Simulation summary

C1 Ge4 Si5 (I-4m2) | PET-OMAD-S (machine-learned potential) | lowest optical phonon at the zone centre (negative if imaginary) 75.44 cm⁻¹
RbLi2Bi (R3m) | HSE06 (remark: doubtful: it includes the strain energy of another functional's geometry) | energy of formation -0.5 eV/atom
Ba1 In1 Pt4 (F-43m) | PET-OMat-S (machine-learned potential) | bulk modulus 119 GPa
Hg3Zn3Se5Te (P3m1) | r2SCAN-L | volume 28 Å³/atom
Mg1 S2 Zn1 (I4_1/amd) | PET-OMAD-S (machine-learned potential) | energy of formation -1.0 eV/atom
Ca1 Lu2 O4 (Fd-3m) | r2SCAN | volume 15 Å³/atom; vs measured: Ca1 Lu2 O4 (Pnma): volume = 13.29 Å³/atom (diffraction)
Ta2Nb3 (Fmmm) | r2SCAN | lowest optical phonon at the zone centre (negative if imaginary) 52.36 cm⁻¹
Ba1 Bi2 O4 (C2/m), under biaxial strain of +2.4% in the (100) plane | r2SCAN+D3(BJ) | lattice constant a 19.45 Å | lattice constant b 4.535 Å | lattice constant c 6.299 Å | density 7.412 g/cm³ | mean distance to the nearest neighbour 2.143 Å | shortest distance from Ba to its first shell of neighbours 2.654 Å
LaAlSi (I41md) | PBEsol | bulk modulus 85 GPa
Al1 As1 Ga1 N1 (P3m1), at p = 9 GPa | r2SCAN+D3(BJ)-ATM | density of states within about 0.2 eV of the Fermi level 0.105 states/eV per atom | Drude plasma energy (mean over directions) 2.428 eV | Drude plasma energy (in the basal plane) 2.627 eV | Drude plasma energy (along c) 1.971 eV | resistivity times mean free path, ρλ (mean over directions) 48.10 10⁻¹⁶ Ω m² | resistivity times mean free path, ρλ (in the basal plane) 38.98 10⁻¹⁶ Ω m²
As1 Mg2 P3 (C2) | rVV10 | mean electron mass 0.17 m_e
Cs1 F6 Ge1 Li1 (P312), under biaxial strain of +3% in the (0001) plane | WC | volume 18 Å³/atom
Se4 Sn3 (Pbam) | HISS (remark: doubtful: it relaxed to a cell whose proportions differ from the given one's by over 8%) | bulk modulus 22 GPa
Si2 Ti1 Zr2 (P4/mbm) | BLYP | calculated band gap 0.0 eV
Bi1 La1 Na2 S3 Te1 (Pm), [001] axis strained uniaxially by +0.5% | PBEsol | energy relative to the unstrained cell 0.110 meV/atom | uniaxial stress, positive in tension 0.269 GPa
GeS2 (P41212) | r2SCAN | energy of formation -0.4 eV/atom; vs measured: GeS2 (P21/c): formation enthalpy = -125 kJ/mol, or -0.431 eV per atom (at 298 K, by fluorine bomb calorimetry)